compound	space group	case	functional	remark	result	measured
B1 GeC	-	ε_biax = +3% in the (001) plane, all other strains zero	GFN1-xTB (tight binding)	-	average DOS within approximately ±0.2 eV of the Fermi level 0.511 states/eV per atom; average vF 5.682 10⁵ m/s; strain energy 21.67 meV/atom; mean in-plane stress (negative in compression) 10.31 GPa	-
AuCu3-type ThSn3	-	(001) plane strained biaxially by -3%	optB86b-vdW	doubtful	average DOS within approximately ±0.2 eV of the Fermi level 0.690 states/eV per atom; average vF 5.884 10⁵ m/s; strain energy 9.239 meV/atom	-
NbWO4	Cmmm	+2.4% biaxial strain in the (001) plane, other dimensions held	DFT-LDA	-	average DOS within approximately ±0.2 eV of the Fermi level 0.506 states/eV per atom	-
monoclinic Zr2TaNbSi4	P2/m	ε_biax = +2% in the (100) plane, all other strains zero	r2SCAN meta-GGA	-	average DOS within approximately ±0.2 eV of the Fermi level 0.573 states/eV per atom; strain energy 12.71 meV/atom; mean in-plane stress (negative in compression) 5.446 GPa	-
BaLaFe2O6	Fm-3m	spins ferromagnetic	LAK	-	average DOS within approximately ±0.2 eV of the Fermi level 0.181 states/eV per atom; spin polarization ratio near the Fermi energy 8.66 %; maximum spin magnetic moment on a single atom 3.795 μ_B	-
hexagonal ScAuGe	P6_3mc	-	PBEsol+SOC	doubtful: the average over energy may be far from the value at the Fermi level itself, and can even change the other way	average DOS within approximately ±0.2 eV of the Fermi level 0.320 states/eV per atom	-
Sn2FeNbO6	P4/mmm	-	r2SCAN meta-GGA	-	average DOS within approximately ±0.2 eV of the Fermi level 0.124 states/eV per atom; spin polarization ratio near the Fermi energy -18.94 %; maximum spin magnetic moment on a single atom 3.996 μ_B	-
AuCrTe2	P-3m1	-	DFT (PBEsol)	-	average DOS within approximately ±0.2 eV of the Fermi level 0.364 states/eV per atom; average vF 5.197 10⁵ m/s; spin polarization ratio near the Fermi energy 29.78 %; maximum spin magnetic moment on a single atom 3.005 μ_B	-
rhombohedral ZnSnAsSb	R3m	+1% strain applied along the [1-100] axis	DFT (PBEsol)	doubtful	average DOS within approximately ±0.2 eV of the Fermi level 0.054 states/eV per atom	-
AuAg3In4	P3m1	-	DFT (PBEsol)	-	average DOS within approximately ±0.2 eV of the Fermi level 0.323 states/eV per atom	-
FeCl2	-	two-dimensional crystal	WC	-	average DOS within approximately ±0.2 eV of the Fermi level 0.739 states/eV per atom; spin polarization ratio near the Fermi energy -100 %; average two-dimensional elastic modulus E2D 42.19 N/m; maximum spin magnetic moment on a single atom 3.569 μ_B	-
hexagonal ReSeTe	P-6m2	-	DFT (PBE)	-	average DOS within approximately ±0.2 eV of the Fermi level 0.892 states/eV per atom; spin polarization ratio near the Fermi energy 11.10 %; maximum spin magnetic moment on a single atom 0.347 μ_B	-
ZrSnTe4	-	two-dimensional crystal	WC+SOC	-	average DOS within approximately ±0.2 eV of the Fermi level 0.346 states/eV per atom	-
ScTaMo2	P2/m	-	DFT (PBEsol)	-	average DOS within approximately ±0.2 eV of the Fermi level 0.976 states/eV per atom; average vF 4.092 10⁵ m/s	-
CrSi	P213	+1% biaxial strain in the (001) plane	DFT (PBEsol)	-	average DOS within approximately ±0.2 eV of the Fermi level 1.077 states/eV per atom; strain energy 3.135 meV/atom; mean in-plane stress (negative in compression) 4.410 GPa	-
rhombohedral Ni3Cu3Sn2	R-3m	pressure: 8 GPa	AM05	-	average DOS within approximately ±0.2 eV of the Fermi level 0.405 states/eV per atom	-
orthorhombic Sc3CoC4	Immm	-3% strain applied along the [100] axis	r2SCAN meta-GGA	-	average DOS within approximately ±0.2 eV of the Fermi level 0.355 states/eV per atom; strain energy 8.623 meV/atom; uniaxial stress σ (positive in tension) -7.969 GPa	-
orthorhombic Ni2InSb	Pmn2_1	+1.5% strain applied along the [010] axis	WC	-	average DOS within approximately ±0.2 eV of the Fermi level 0.410 states/eV per atom	-
orthorhombic PtNi3	Pmmm	+1.6% strain applied along the [010] axis	DFT-LDA	-	average DOS within approximately ±0.2 eV of the Fermi level 1.684 states/eV per atom; spin polarization ratio near the Fermi energy -63.71 %; maximum spin magnetic moment on a single atom 0.665 μ_B	-
TaCu	R-3m	-	DFT (PBE)	-	average DOS within approximately ±0.2 eV of the Fermi level 0.763 states/eV per atom; average vF 5.227 10⁵ m/s	-
trigonal GaAl2	P-3m1	+3% strain applied along the [0001] axis	DFT (PBEsol)	-	average DOS within approximately ±0.2 eV of the Fermi level 0.380 states/eV per atom; average vF 14.39 10⁵ m/s; strain energy 6.331 meV/atom; uniaxial stress σ (positive in tension) 3.450 GPa	-
cubic NiCuAl	F-43m	-	DFT (PBE)	-	average DOS within approximately ±0.2 eV of the Fermi level 0.568 states/eV per atom; average vF 6.861 10⁵ m/s	-
rhombohedral GeMo2SnTe6	R3	(0001) plane strained biaxially by -1.5%	DFT-LDA	-	average DOS within approximately ±0.2 eV of the Fermi level 1.345 states/eV per atom; maximum spin magnetic moment on a single atom 0.000 μ_B	-
L10 NiPt	-	-	AM05	-	average DOS within approximately ±0.2 eV of the Fermi level 1.490 states/eV per atom; average vF 3.160 10⁵ m/s; spin polarization ratio near the Fermi energy -52.32 %; maximum spin magnetic moment on a single atom 0.767 μ_B	Ni0.5Pt0.5 (alloy, Fm-3m): ordered moment 0.28 μB (for Ni, magnetic diffuse neutron scattering)
orthorhombic Ta2WMo2	Fmmm	(001) plane strained biaxially by +1.5%	DFT (PBE)	-	average DOS within approximately ±0.2 eV of the Fermi level 0.552 states/eV per atom	-
orthorhombic TaSi2C2Sn	Imm2	-	DFT (PBEsol)	-	average DOS within approximately ±0.2 eV of the Fermi level 0.396 states/eV per atom	-
tetragonal ZrNbN2	P4/mmm	+1.5% strain applied along the [100] axis	DFT (PBE)	-	average DOS within approximately ±0.2 eV of the Fermi level 0.467 states/eV per atom; strain energy 2.438 meV/atom; uniaxial stress σ (positive in tension) 4.583 GPa	-
CoCu2Ni	Cm	-	optB88-vdW	-	average DOS within approximately ±0.2 eV of the Fermi level 0.945 states/eV per atom; average vF 2.601 10⁵ m/s; spin polarization ratio near the Fermi energy -62.97 %; maximum spin magnetic moment on a single atom 1.586 μ_B	-
purple gold (AuAl2)	-	-0.75% strain applied along the [001] axis	DFT (PBE)	-	average DOS within approximately ±0.2 eV of the Fermi level 0.306 states/eV per atom; average vF 10.87 10⁵ m/s; strain energy 0.243 meV/atom; uniaxial stress σ (positive in tension) -0.539 GPa	-
monoclinic Pt2GeSi	P2_1/m	-	DFT (PBE)	-	average DOS within approximately ±0.2 eV of the Fermi level 0.245 states/eV per atom	-
Sr2HfRuO6	I4/m	-	vdW-DF	-	average DOS within approximately ±0.2 eV of the Fermi level 0.323 states/eV per atom; spin polarization ratio near the Fermi energy -99.40 %; maximum spin magnetic moment on a single atom 1.345 μ_B	-
HfTiVN3	P3m1	-1.6% biaxial strain in the (10-10) plane	DFT (PBEsol)	-	average DOS within approximately ±0.2 eV of the Fermi level 0.476 states/eV per atom; strain energy 9.262 meV/atom; mean in-plane stress (negative in compression) -9.416 GPa	-